Computed values

Crystal & Space group & Case & Method & Remark & Result & experiment \\
\hline
delta-titanium mononitride & - & - & DFT-LDA & - & volume 9.1 A^3/atom & volume = 9.51 Å³/atom (diffraction) \\
ZrSiC2 & P6_3mc & - & r²SCAN & - & hole conductivity effective mass (directional harmonic mean) 0.291 m₀ & - \\
SnSi3 & P3m1 & - & r²SCAN & - & volume 23.5 A^3/atom & - \\
ScTi2PtN & I4/mcm & - & GGA-PBEsol & - & compression modulus 190 GPa & - \\
3R-molybdenum(IV) sulfide & R3m & shear strain of +1.2% between the [1-100] and [0001] directions & HSE06+D3 & - & average distance from each atom to its closest neighbor 2.381 angstrom; minimum distance from S to its nearest neighbors 2.380 angstrom; distance from S to its farthest first-shell neighbor 2.382 angstrom & - \\
AlPSiS & P3m1 & - & PET-OMat-S+D3(BJ) (machine-learned potential) & without LO-TO splitting & maximum zone-center phonon frequency (no LO-TO splitting) 530 1/cm & - \\
Sr2Cd3O5 & Immm & - & DFT-LDA & - & DOS within ~0.2 eV of EF 0.092 states/eV per atom & - \\
calcium pyroantimonate & C2/m & - & mBEEF & doubtful: the cell isn't fully relaxed & CBM effective mass 0.53 m₀ & - \\
C54 titanium disilicide & - & under uniaxial strain of +1.2% in the [001] direction & SCAN+rVV10 & - & volume 14.1 A^3/atom & unstrained TiSi2 (Fddd): volume = 14.14 Å³/atom (diffraction) \\
Be2CdSe3 & Cc & - & rSCAN & - & hole conductivity effective mass (directional harmonic mean) 0.451 m₀ & - \\
Pb3CGe2 & I-4m2 & - & MACE-MPA-0 (machine-learned potential) & - & single-crystal elastic constant C44 22.32 GPa; ν (Hill average) 0.336; polycrystalline longitudinal sound velocity 2.926 km/s; transverse elastic wave velocity in the polycrystal 1.455 km/s; elastic-constant Debye temperature TD 162.2 K & - \\
CsK2Na2H5 & C2/m & - & PET-MAD-S 1.6 (machine-learned potential) & - & transverse elastic wave velocity in the polycrystal 2.030 km/s; elastic-constant Debye temperature TD 240.1 K & - \\
lutetium tantalate & P2/c & under uniaxial strain of +1.6% in the [010] direction & GGA-PBEsol & - & volume 11.9 A^3/atom & unstrained LuTaO4 (P2/c): volume = 11.92 Å³/atom (diffraction) \\
VWC & P31m & - & PET-OMAD-S (machine-learned potential) & - & single-crystal elastic constant C44 172.3 GPa; ν (Hill average) 0.286; polycrystalline longitudinal sound velocity 6.243 km/s; transverse elastic wave velocity in the polycrystal 3.415 km/s; elastic-constant Debye temperature TD 502.4 K & - \\
Hf2Ti2O & P4/mmm & +2% axial strain along [110] at fixed cross-section & HSE & - & computed bandgap 0.00 eV & - \\
TaW3Ni2 & Fmm2 & - & HSE & - & formation energy per atom 0.11 eV/atom & - \\
InSnF5 & Immm & +1.5% biaxial strain in the (001) plane & AM05 & - & ΔE vs. the undeformed cell 2.755 meV atom⁻¹; mean biaxial stress (tension positive) 1.362 GPa & - \\
Mo4Cr & I4/m & - & SevenNet-l3i5 (machine-learned potential) & - & lowest zone-centre optic mode frequency (negative when imaginary) 105.2 1/cm & - \\
HfMoTiN3 & P-3m1 & - & r2SCAN+D3(BJ) & - & formation energy per atom -1.39 eV/atom & - \\
BeCd3S4 & I-42m & keeping the BeCd3Se4 lattice & r²SCAN & - & average distance from each atom to its closest neighbor 2.403 angstrom; avg. 1NN shell distance (S site) 2.250 angstrom & - \\
barium orthogermanate & Ama2 & - & r²SCAN & - & CBM effective mass 0.41 m₀ & - \\
SnPtO4 & P2/m & - & GGA-PBEsol & without LO-TO splitting & maximum zone-center phonon frequency (no LO-TO splitting) 754 1/cm & - \\
In4PAs2Sb & P-4m2 & - & PET-OMAD-S (machine-learned potential) & - & formation energy per atom -0.15 eV/atom & - \\
SrAu2SiSSe3 & P1 & - & DD-RSH-CAM+SOC & - & computed minimum direct band gap 2.655 eV & - \\
H2InI2Br3 & P1 & - & HSE06+D3(BJ) & - & formation energy per atom -0.65 eV/atom & - \\
vanadium digermanide & P6_222 & - & SevenNet-l3i5 (machine-learned potential) & - & volume 14.9 A^3/atom & - \\
B4N2AsP & Pm & external pressure of 3 GPa & GFN1-xTB (tight binding) & - & lowest zone-centre optic mode frequency (negative when imaginary) 171.7 1/cm & - \\
Ca4Mn4Sn3Ge & I4mm & keeping the Sr4Mn4Sn3Ge lattice & r²SCAN & - & DOS within ~0.4 eV of EF 0.397 states/eV per atom; degree of spin polarisation around EF -18.94 %; largest single-site spin moment (m_max) 4.329 μ_B & - \\
CsRbSbF5 & Amm2 & -1.6% biaxial strain parallel to (100) & r²SCAN & - & volume 19.8 A^3/atom & - \\
La2Ru2SiGe & Imma & - & HSE & - & compression modulus 70 GPa & - \\
Fe6AlGaSi4 & I4/mmm & under uniaxial strain of +3% in the [001] direction & GGA-PBEsol & without LO-TO splitting & maximum zone-center phonon frequency (no LO-TO splitting) 415 1/cm & - \\
TiIrCu & Cmcm & - & DFT-LDA & - & volume 13.8 A^3/atom & - \\